DFT results

We ran DFT (r2SCAN) on trigonal Al2Ta6O11 (P-3m1) (temperature: 300) and found that its lattice thermal conductivity κ_L in the c direction at 300 K from the phonon BTE with the r2SCAN functional is 17.90 W/mK.
When ThRu2P2 (P3221) (temperature: 300) is calculated with DFT (r2SCAN), the lattice thermal conductivity κ_L in the c direction at 300 K from the phonon BTE with the r2SCAN functional is 6.68 W/mK.
When tetragonal HfSiO4 (I4_1/amd) (temperature: 300) is calculated with DFT (r2SCAN), the lattice thermal conductivity κ_L in the c direction at 300 K from the phonon BTE with the r2SCAN functional is 22.20 W/mK and the κ_lat/α_linear (r2SCAN, 300 K) is 7.23 MW/m. Experimentally, it has a thermal conductivity of 13.3 W/(m K) (polycrystal, 97.6% dense, 303 K, laser flash and hot disk).
We ran r2SCAN+rVV10 on tetragonal LiBSe2 (I-42d) (temperature: 300, grain: 20) and found that its lattice thermal conductivity κ_L in the c direction at 300 K from the phonon BTE with the r2SCAN functional is 11.32 W/mK.
When orthorhombic LaSiN2H (Pca2_1) (temperature: 300) is calculated with DFT (r2SCAN), the lattice thermal conductivity κ_L in the c direction at 300 K from the phonon BTE with the r2SCAN functional is 19.72 W/mK.
We ran DFT (r2SCAN) on half-Heusler ZrPtPb (temperature: 300) and found that its lattice thermal conductivity κ_L in the c direction at 300 K from the phonon BTE with the r2SCAN functional is 10.84 W/mK.
When orthorhombic Zn2SiS2 (Imm2) (temperature: 300) is calculated with DFT (r2SCAN), the lattice thermal conductivity κ_L in the c direction at 300 K from the phonon BTE with the r2SCAN functional is 13.27 W/mK.
We ran DFT (r2SCAN) on monoclinic Ag2In2Te3Se (C2) (temperature: 300) and found that its lattice thermal conductivity κ_L in the c direction at 300 K from the phonon BTE with the r2SCAN functional is 1.52 W/mK.
When cubic Ba2Ge (Fm-3m) (temperature: 300) is calculated with DFT (r2SCAN), the lattice thermal conductivity κ_L in the c direction at 300 K from the phonon BTE with the r2SCAN functional is 2.24 W/mK.
When trigonal Si8BC8P (P3m1) (temperature: 300, grain: 20) is calculated with r2SCAN+rVV10, the lattice thermal conductivity κ_L in the c direction at 300 K from the phonon BTE with the r2SCAN functional is 334.08 W/mK.
When wurtzite SiC (temperature: 300) is calculated with r2SCAN+rVV10, the lattice thermal conductivity κ_L in the c direction at 300 K from the phonon BTE with the r2SCAN functional is 442.88 W/mK. In experiments on SiC (4H, P63mc), the thermal conductivity is 345 W/(m K) (single crystal, along c, 300 K, semi-insulating).
When orthorhombic LiTmMgS3 (Imm2) (temperature: 300) is calculated with r2SCAN+rVV10, the lattice thermal conductivity κ_L in the c direction at 300 K from the phonon BTE with the r2SCAN functional is 2.13 W/mK.
We ran r2SCAN+rVV10 on tetragonal Ga2Te5 (P4/nnc) (temperature: 300) and found that its lattice thermal conductivity κ_L in the c direction at 300 K from the phonon BTE with the r2SCAN functional is 1.88 W/mK.
We ran DFT (r2SCAN) on KGaSi7Te12 (P1) (temperature: 300) and found that its lattice thermal conductivity κ_L in the c direction at 300 K from the phonon BTE with the r2SCAN functional is 0.32 W/mK.
When rhombohedral Sm6MoO12 (R-3) (temperature: 300) is calculated with DFT (r2SCAN), the lattice thermal conductivity κ_L in the c direction at 300 K from the phonon BTE with the r2SCAN functional is 4.16 W/mK.
We ran DFT (r2SCAN) on tetragonal BeSiAs2 (P-42c) (temperature: 300) and found that its lattice thermal conductivity κ_L in the c direction at 300 K from the phonon BTE with the r2SCAN functional is 110.52 W/mK.
When TlAl3Te5 (R32) (temperature: 300) is calculated with DFT (r2SCAN), the lattice thermal conductivity κ_L in the c direction at 300 K from the phonon BTE with the r2SCAN functional is 0.69 W/mK.
When ZrSnO4 (P2/c) (temperature: 300) is calculated with DFT (r2SCAN), the lattice thermal conductivity κ_L in the c direction at 300 K from the phonon BTE with the r2SCAN functional is 13.17 W/mK.
When orthorhombic Be2B2O5 (Cmc2_1) (temperature: 300) is calculated with DFT (r2SCAN), the lattice thermal conductivity κ_L in the c direction at 300 K from the phonon BTE with the r2SCAN functional is 87.87 W/mK.
When tetragonal LuSc5Au6Sb8 (I-4) (temperature: 300) is calculated with r2SCAN+rVV10, the lattice thermal conductivity κ_L in the c direction at 300 K from the phonon BTE with the r2SCAN functional is 1.08 W/mK.
When orthorhombic BeF2 (Cmc2_1) (temperature: 300) is calculated with r2SCAN+rVV10, the lattice thermal conductivity κ_L in the c direction at 300 K from the phonon BTE with the r2SCAN functional is 10.51 W/mK.
When rhombohedral Al4BiSb3 (R3m) (temperature: 300) is calculated with DFT (r2SCAN), the lattice thermal conductivity κ_L in the c direction at 300 K from the phonon BTE with the r2SCAN functional is 17.82 W/mK.
We ran DFT (r2SCAN) on monoclinic Cu3CoAl2O6 (C2/m) (temperature: 300) and found that its lattice thermal conductivity κ_L in the c direction at 300 K from the phonon BTE with the r2SCAN functional is 88.67 W/mK.
We ran DFT (r2SCAN) on rhombohedral Ca2Pt3O8 (R-3m) (temperature: 300) and found that its lattice thermal conductivity κ_L in the c direction at 300 K from the phonon BTE with the r2SCAN functional is 16.06 W/mK.
When TlRh5S8 (P-1) (temperature: 300) is calculated with DFT (r2SCAN), the lattice thermal conductivity κ_L in the c direction at 300 K from the phonon BTE with the r2SCAN functional is 1.27 W/mK.
We ran r2SCAN+rVV10 on Cd2In6Sn2AsP9 (P2) (temperature: 300) and found that its lattice thermal conductivity κ_L in the c direction at 300 K from the phonon BTE with the r2SCAN functional is 22.17 W/mK.
We ran r2SCAN+rVV10 on 2H-WTe2 (temperature: 300) and found that its lattice thermal conductivity κ_L in the c direction at 300 K from the phonon BTE with the r2SCAN functional is 2.33 W/mK.
We ran r2SCAN+rVV10 on tetragonal MgAl2SiP4 (I-42m) (temperature: 300) and found that its lattice thermal conductivity κ_L in the c direction at 300 K from the phonon BTE with the r2SCAN functional is 43.06 W/mK.
When monoclinic RaIn4Te7 (Pc) (temperature: 300) is calculated with DFT (r2SCAN), the lattice thermal conductivity κ_L in the c direction at 300 K from the phonon BTE with the r2SCAN functional is 0.21 W/mK.
We ran DFT (r2SCAN) on MgZnO2 (P3m1) (temperature: 300, grain: 20) and found that its lattice thermal conductivity κ_L in the c direction at 300 K from the phonon BTE with the r2SCAN functional is 35.41 W/mK.
When trigonal Mg4HgCd4S9 (P3m1) (temperature: 300) is calculated with DFT (r2SCAN), the lattice thermal conductivity κ_L in the c direction at 300 K from the phonon BTE with the r2SCAN functional is 1.11 W/mK.
We ran DFT (r2SCAN) on hexagonal KTaW2Si6N12 (P-62m) (temperature: 300) and found that its lattice thermal conductivity κ_L in the c direction at 300 K from the phonon BTE with the r2SCAN functional is 1.88 W/mK.